Computed values

ordered Ba0.5Sr0.5Se0.5Te0.5 (R3m)
functional: PBEsol+D3
remark: without LO-TO splitting
top zone-centre optical mode: 144 1/cm

Bi2OS2 (Ibam), [100]–[001] shear strain: +1.5%
functional: r²SCAN+D3(BJ)
remark: without LO-TO splitting
top zone-centre optical mode: 452 1/cm

GeGaSbSe (P3m1)
functional: SevenNet-l3i5+D3(BJ) (machine-learned potential)
remark: without LO-TO splitting
top zone-centre optical mode: 270 1/cm

TiCr2Mn (F-43m)
functional: optB88-vdW
remark: without LO-TO splitting
top zone-centre optical mode: 315 1/cm

Na2ThAs2 (P-3m1), ε_biax = -1.2% in the (11-20) plane
functional: PET-OMat-S (machine-learned potential)
remark: without LO-TO splitting
top zone-centre optical mode: 198 1/cm

Ge4As7N (R3)
functional: GGA-PBEsol
remark: without LO-TO splitting
top zone-centre optical mode: 481 1/cm

Co4Rh (I4/m), +2% biaxial strain in the (001) plane, other dimensions held
functional: GGA-PBEsol
remark: without LO-TO splitting
top zone-centre optical mode: 223 1/cm

InNbCu4 (F-43m)
functional: HSE06
remark: without LO-TO splitting
top zone-centre optical mode: 305 1/cm

tetragonal barium titanate, ε_biax = -0.8% in the (110) plane
functional: GGA-PBEsol
remark: without LO-TO splitting
top zone-centre optical mode: 512 1/cm
experiment: unstrained BaTiO3 (tetragonal perovskite, P4mm): highest zone-centre phonon 520 cm⁻¹ (powder, 300 K, Raman spectroscopy)

wurtzite indium phosphide (P6_3mc), [11-20]–[0001] shear strain: +4.5%
functional: AM05
remark: without LO-TO splitting
top zone-centre optical mode: 323 1/cm
experiment: unstrained InP (zinc blende (B3), F-43m): highest zone-centre phonon 306.9 cm⁻¹ (confocal micro-Raman)

YWO4 (Cmmm), ε_biax = -2% in the (001) plane
functional: HSE06
remark: without LO-TO splitting
top zone-centre optical mode: 854 1/cm

ordered W0.75Mo0.25S0.75Se1.25 (P3m1), ε_biax = -1% in the (0001) plane
functional: PET-OMAD-S+D3(BJ) (machine-learned potential)
remark: without LO-TO splitting
top zone-centre optical mode: 425 1/cm

MgVO3 (Cmcm)
functional: r²SCAN
remark: without LO-TO splitting
top zone-centre optical mode: 994 1/cm

KIF2 (P6_3/mmc), ε_biax = -1.5% in the (10-10) plane
functional: r²SCAN
remark: without LO-TO splitting
top zone-centre optical mode: 472 1/cm

BaAsH (R3m)
functional: GGA-PBEsol
remark: without LO-TO splitting
top zone-centre optical mode: 1867 1/cm

Rb2SeO2F4 (I4/m), cell parameters taken from Rb2TeO2F4
functional: r²SCAN
remark: without LO-TO splitting
top zone-centre optical mode: 851 1/cm